Simulation summary

Q: What does HSE06 give for V$_6$WO$_{12}$ (space group R$\bar{3}$, no. 148)?
A: The calculated band gap is 2.0 eV.

Task: estimate the r2SCAN result for Li$_3$Mn$_4$CuP$_4$ (space group P4/nmm, no. 129).
Answer: K$_0$ 61 GPa

Q: What does r2SCAN+rVV10 give for NiBSb2 (space group P2/m)?
A: The net spin moment is 0.0 μ_B/atom.

Q: What does r2SCAN+U give for CaFeScO$_4$ (space group Pmc2$_1$, no. 26)?
A: The E$_{form}$ is -3.0 eV per atom.

Task: estimate the r2SCAN+U result for Ba8Mn3Ta4O24 (space group P-3m1).
Answer: ρ$_{calc}$ 7.48 g/cm^3 and energy above the lowest-energy combination of other phases 55 meV/atom

Task: estimate the r2SCAN result for U$_5$Co$_3$Ni (space group P3m1, no. 156).
Answer: average volume per atom 15 Å³ per atom

Q: What does r2SCANh give for InVO$_4$ (space group Pca2$_1$, no. 29)?
A: The net spin moment is 0.0 μ_B/atom.

Task: estimate the r2SCAN result for LiPd$_4$Be$_3$ (space group Im$\bar{3}$m, no. 229).
Answer: E$_{form}$ -0.6 eV per atom

Task: estimate the r2SCAN+rVV10 result for InSbO3 (space group P21/c).
Answer: E$_{form}$ -1.5 eV per atom

Q: What does r2SCAN give for MgNb2O6 (space group P3)?
A: The net spin moment is 0.0 μ_B/atom.

Q: What does r2SCAN+rVV10 give for TiWO$_5$ (space group P$\bar{1}$, no. 2)?
A: The ρ$_{calc}$ is 5.91 g/cm^3, the energy above the lowest-energy combination of other phases is 18 meV/atom and the atomisation energy per atom is 6.70 eV per atom.

Task: estimate the r2SCAN result for a LiMgCr$_6$GaC$_3$(001) slab (space group P2/m, no. 10).
Answer: surface energy γ 0.5 J/m^2

Q: What does r2SCAN+rVV10 give for YSnVS$_5$ (space group Pm, no. 6) (remark: the magnetic order is undecided)?
A: The maximum local magnetic moment is 1.81 Bohr magnetons, the μ_0M_s is 0.13 T, the magnitude of the spin polarisation P at the Fermi energy is 45 % and the lowest energy among non-FM spin configurations, referenced to FM is 0.0 meV per magnetic atom.

As measured, Ca3PN (Pm-3m) has a volume of 21.16 Å³/atom (diffraction).
Q: What does r2SCAN give for Ca3PN (space group Pm-3m)?
A: The average volume per atom is 21 Å³ per atom.

Q: What does DD-RSH-CAM with spin-orbit coupling give for BaSrYTaO$_6$ (space group Pc, no. 7)?
A: The calculated band gap is 6.6 eV.

Q: What does r2SCAN+rVV10 give for BiSbS (space group Cm)?
A: The E$_{form}$ is -0.2 eV per atom.